{"compound": "tetragonal NbO4V", "space_group": "No. 113", "method": "r2SCAN", "atomic volume [Å³ per atom]": 11.0}
{"compound": "monoclinic C5H10F6N2O4Se2", "space_group": "No. 14", "method": "SevenNet-0+D3(BJ) (machine-learned potential)", "atomic volume [Å³ per atom]": 10.9}
{"compound": "Al3Cu4", "space_group": "I4/mmm", "method": "MACE-MPA-0 (machine-learned potential)", "atomic volume [Å³ per atom]": 13.2}
{"compound": "tetragonal Fe2Ga2Ir2TiZr", "space_group": "No. 115", "system": "P-4m2 site ordering, fraction of unlike pairs = 100%", "method": "r2SCAN", "atomic volume [Å³ per atom]": 14.0}
{"compound": "Cu3Au-type HfPt3", "experimental value": "HfPt3 (P63/mmc): volume = 15.83 Å³/atom (diffraction)", "method": "r2SCAN", "atomic volume [Å³ per atom]": 16.0}
{"compound": "tetragonal Pb2SSe", "space_group": "No. 123", "method": "PET-OMAD-S (machine-learned potential)", "atomic volume [Å³ per atom]": 27.1}
{"compound": "hexagonal BaFe4O7", "space_group": "No. 176", "experimental value": "volume = 13.27 Å³/atom (diffraction)", "method": "PBEsol", "remark": "not the ground state; doubtful", "atomic volume [Å³ per atom]": 12.1}
{"compound": "orthorhombic Cu2S4SnZn", "space_group": "No. 42", "experimental value": "Cu2S4SnZn (I-4): volume = 20.02 Å³/atom (293 K, diffraction)", "method": "LDA", "atomic volume [Å³ per atom]": 19.2}
{"compound": "trigonal Cl6Mg2Pb", "space_group": "No. 162", "method": "LDA", "atomic volume [Å³ per atom]": 23.6}
{"compound": "CaPdAgPb2", "space_group": "I-4m2", "method": "rMS-RPBEl", "atomic volume [Å³ per atom]": 26.2}
{"compound": "monoclinic Ge5Sn", "space_group": "No. 8", "system": "under 1 GPa", "method": "LDA", "atomic volume [Å³ per atom]": 23.2}
{"compound": "tetragonal Ba3CaIr4Ta4", "space_group": "No. 107", "system": "uniaxial strain ε = +2.4% along [100]", "method": "r2SCAN", "atomic volume [Å³ per atom]": 26.8}
{"compound": "hexagonal P2Ta", "space_group": "No. 191", "method": "PBEsol", "atomic volume [Å³ per atom]": 14.3}
{"compound": "AuGe4", "space_group": "Ccce", "method": "HSE03", "atomic volume [Å³ per atom]": 19.1}
{"compound": "tetragonal AuPd3Y2", "space_group": "No. 99", "system": "uniaxial strain ε = +0.5% along [100]", "method": "PBEsol", "atomic volume [Å³ per atom]": 18.9}
{"compound": "rhombohedral O12UY6", "space_group": "No. 148", "method": "MACE-MPA-0 (machine-learned potential)", "atomic volume [Å³ per atom]": 14.5}